We ran r2SCAN on Nb4CdC2As (space group P-6m2) and found that its average volume per atom is 15.2 Å³ per atom. When AlB2 (space group P6/mmm) is calculated with LDA, the average volume per atom is 8.2 Å³ per atom. We ran PET-OMat-S (machine-learned potential) on Si₃GeSn₂ (space group P3m1) ((0001) biaxial strain, ε = -1%) and found that its average volume per atom is 25.4 Å³ per atom. We ran PBEsol on Ag2InGaTe4 (space group I-42m) and found that its average volume per atom is 31.4 Å³ per atom. When GaAlNSb (space group P3m1) is calculated with r2SCAN, the average volume per atom is 19.0 Å³ per atom. As measured, C7H9NO6S (P-1) has a volume of 9.66 Å³/atom (293 K, diffraction). We ran SevenNet-l3i5+D3(BJ) (machine-learned potential) on C₇H₉NO₆S (space group P1̄) and found that its average volume per atom is 9.1 Å³ per atom. When Ga₈P₄As₃Sb (space group P3m1) (+1% strain applied along the [112̄0] axis) is calculated with PET-OMAD-S (machine-learned potential), the average volume per atom is 22.1 Å³ per atom. In the lab, CO2 (Pa-3) at ambient pressure shows a volume of 14.82 Å³/atom (150 K, diffraction). When CO₂ (space group P4₂/mnm) (at a pressure of 2 GPa) is calculated with rVV10, the average volume per atom is 12.3 Å³ per atom. We ran LDA on Na2Bi2O2SSe (space group P4mm) and found that its average volume per atom is 18.2 Å³ per atom. When PtAl4Pb (space group P4/mmm) is calculated with PBEsol, the average volume per atom is 20.3 Å³ per atom. As measured, CuCN2 (Cmcm) has a volume of 10.86 Å³/atom (diffraction). We ran TM on CuCN₂ (space group R3̄m) and found that its average volume per atom is 10.0 Å³ per atom. When Sc₂Rh₄ZnIn (space group R3̄m) is calculated with HSEsol, the average volume per atom is 15.1 Å³ per atom.